First-principles data

Task: estimate the r2SCANh result for GaVO4 (#216).
Answer: calculated minimum direct energy gap 5.134 eV

Q: What does PET-OMAD-S+D3(BJ) (machine-learned potential) give for SrCuBiSe3 (#11)?
A: The volume is 24.3 A^3/atom.

Q: What does PET-MAD-S 1.6+D3(BJ) (machine-learned potential) give for AgCuHgGeSe4 (I-4) (remark: without LO-TO splitting)?
A: The top zone-centre optical mode is 256 cm⁻¹.

Q: What does PBEsol give for Hf3NbCN3 (Immm) (on the lattice of Hf3ZrCN3)?
A: The λep is 0.799 and the electronic mean free path ℓ at 300 K is 4.297 nm.

Q: What does optB88-vdW give for Hf3S3SeTe2 (#157) (+3.38% shear strain between [11-20] and [0001])?
A: The strain energy per atom is 0.837 meV atom⁻¹ and the shear stress component is 0.294 GPa.

Q: What does r2SCAN give for BaBe2P2 (#139)?
A: The volume is 18.1 A^3/atom.

Task: estimate the PBEsol result for ordered Cs0.25K0.75H (#139) (+2.4% biaxial strain in the (001) plane) (remark: without LO-TO splitting).
Answer: top zone-centre optical mode 704 cm⁻¹

Q: What does PBEsol give for Mo2IrRh (#123) (+2.4% biaxial strain in the (001) plane) (remark: without LO-TO splitting)?
A: The top zone-centre optical mode is 185 cm⁻¹.

Task: estimate the HSE06 result for ordered SrTe0.25Se0.75 (#47).
Answer: calculated minimum direct energy gap 2.801 eV

Q: What does HISS+SOC give for 2H-BaNiO3 (P63/mmc) (-3% uniaxial strain along [0001])?
A: The lowest zone-center optical phonon frequency (negative if imaginary) is 55.19 cm⁻¹.

Measurements on Li2O (Fm-3m) find a volume of 8.22 Å³/atom (diffraction).
Q: What does vdW-DF3-opt1 give for Li2O (#62)?
A: The volume is 7.6 A^3/atom.

Task: estimate the PBEsol result for TaV2MoO6 (R3) (at 5 GPa) (remark: doubtful: it relaxed to a cell whose proportions differ from the given one's by over 8%).
Answer: magnetic moment per atom 0.30 μB per atom

Task: estimate the r2SCAN result for ScNaSe2 (#160) (remark: without LO-TO splitting).
Answer: top zone-centre optical mode 295 cm⁻¹

Q: What does LDA give for La2ScGe2 (#71)?
A: The calculated electronic band gap is 0.00 eV.

Task: estimate the PBEsol result for Ga5As4Bi (#44).
Answer: formation energy per atom -0.21 eV atom⁻¹

Task: estimate the r2SCAN+rVV10 result for YAlSi2O7 (#5).
Answer: volume 10.8 A^3/atom

Task: estimate the mTASK result for AgCuAl2Se4 (#121).
Answer: electron effective mass 0.21 m0

Task: estimate the HSE06 result for K2RbSc3Te6 (#8).
Answer: calculated electronic band gap 1.68 eV

Task: estimate the PET-OMat-S (machine-learned potential) result for ScNaTe2 (P-3m1).
Answer: Voigt–Reuss–Hill shear modulus 18.52 GPa, E_Hill 46.64 GPa, elastic constant C11 62.22 GPa, elastic constant C12 20.23 GPa, elastic constant C13 17.75 GPa and elastic constant C33 55.19 GPa

Q: What does LDA give for MgPtCu2 (P4/mmm) (remark: without LO-TO splitting)?
A: The top zone-centre optical mode is 339 cm⁻¹.

In experiments on Li2CO3 (C2/c), the optical gap is 7.5 eV (roughly, between 7.1 and 7.6 eV by the onset's assumed shape, at 295 K, by reflection electron energy loss spectroscopy).
Q: What does CAM-B3LYP give for monoclinic Li2CO3?
A: The calculated electronic band gap is 10.58 eV.

Q: What does HSE12 give for Ni2Te (#63) (+1.5% biaxial strain in the (010) plane, other dimensions held)?
A: The calculated electronic band gap is 0.00 eV.

Q: What does RPA@r2SCAN give for MgLiVO4 (#63)?
A: The formation energy per atom is -2.65 eV atom⁻¹.

Q: What does r2SCAN give for ZrSi3C4 (#115)?
A: The formation energy per atom is -0.17 eV atom⁻¹.